Simulation summary

SevenNet-l3i5 (machine-learned potential) run on alpha-NiS finished: volume = 13.3 Å³ per atom; vs experiment: volume 13.71 Å³/atom (300 K, diffraction)
vdW-DF-C09 run on BaAg2ZrTe4 [Cmm2], at 2 gigapascals finished: volume = 30.0 Å³ per atom
PBE run on thiospinel Co3S4, uniaxial [001] strain of +0.8% finished: volume = 14.3 Å³ per atom; vs experiment: unstrained Co3S4 (Fd-3m): volume 14.91 Å³/atom (diffraction)
HSE06@PBE run on GeZrO4 [P-4m2] finished: computed smallest direct gap = 2.533 eV
PBE run on Co4GePt [P-6m2], keeping the Co4GeSi lattice finished: mean distance to the nearest neighbour = 2.342 Å, mean distance from the Pt site to its 11 nearest neighbours = 2.485 Å
PBE run on WZ GaAs, at 0.5 gigapascals finished: lattice constant a = 4.056 Å, lattice constant c = 6.681 Å, density = 5.048 g/cm³, mean distance to the nearest neighbour = 2.488 Å, shortest distance from Ga to its first shell of neighbours = 2.488 Å, longest distance from Ga to its first shell of neighbours = 2.499 Å; vs experiment: GaAs (P63mc) at ambient pressure: a = 3.989, c = 6.564 Å (powder); GaAs (zincblende, F-43m) at ambient pressure: density 5.31 g/cm³ (300 K)
PET-MAD-S 1.6 (machine-learned potential) run on ZrVW [Imma], -0.5% biaxial strain in the (001) plane finished: volume = 17.5 Å³ per atom
PBEsol run on Ni15Al4Ge [P4/mmm] (remark: doubtful) finished: density of states within about 0.4 eV of the Fermi level = 0.813 states/eV per atom, spin polarisation near the Fermi level = -24.18 %
rev-vdW-DF2 run on CdI2-type HfSe2 finished: elastic constant C33 = 38.79 GPa, elastic constant C44 = 11.27 GPa
PBEsol run on chalcopyrite MgSnAs2 finished: density = 4.411 g/cm³, mean distance to the nearest neighbour = 2.616 Å, lattice constant a = 6.087 Å, lattice constant c = 11.90 Å, mean distance from the Sn site to its 4 nearest neighbours = 2.617 Å
EAM (force field) run on Ag2Cu2Al [Immm], -2.4% equibiaxial strain in (100) finished: volume = 14.9 Å³ per atom
PBEsol+D3(BJ) run on CO2 [R32] finished: computed smallest direct gap = 6.207 eV
PBEsol run on CsCl-type RhAl finished: density of states within about 0.2 eV of the Fermi level = 0.266 states/eV per atom, mean Fermi velocity = 5.692 10⁵ m/s
vdW-DF-C09 run on γ-GaSe [R3m] finished: computed smallest direct gap = 0.713 eV; vs experiment: band gap 2.0 eV
PBE+D3(BJ) run on Ga2SiTe [P3m1], +1% biaxial strain in the (0001) plane finished: lowest optical phonon at the zone centre (negative if imaginary) = 42.33 cm⁻¹
MACE-MPA-0 (machine-learned potential) run on Ni6InAs [P4/mmm], -0.5% biaxial strain in the (001) plane finished: energy relative to the unstrained cell = 0.412 meV/atom, mean in-plane stress, positive in tension = -1.078 GPa